Calculated properties

| Crystal | Symmetry | Theory | Average volume per atom [Å3/atom] | experiment |
|---|---|---|---|---|
| Hf2O16Ta2ZnZr3 | P-1, #2 | r2SCAN | 10.9 | - |
| NaBi4Mg2O4F9 | Cmc21 | HSE06 | 13.4 | - |
| Ga11Na2O17 | R-3m, #166 | r2SCAN | 11.6 | - |
| ilmenite-type MgSnO3 | R-3 | r2SCAN | 11.3 | - |
| AuAlS2 | I-42d | r2SCAN | 20.8 | - |
| TiCdAl38Sb40 | P-42m | r2SCAN+rVV10 | 29.4 | - |
| Fe8Sn | R-3 | r2SCAN | 12.6 | - |
| H2Mg3O4S2W | P3m1, #156 | r2SCAN+rVV10 | 11.3 | - |
| Cd3Hg3In | I4mm, #107 | r2SCAN | 23.7 | - |
| BiHf2IrPt2SbScSn | Imm2, #44 | r2SCAN | 21.6 | - |
| LiMo2O3(OH) | Cm | r2SCAN+U | 10.5 | - |
| beta-GaLiO2 | - | r2SCAN+U | 10.7 | volume 10.75 Å³/atom (diffraction) |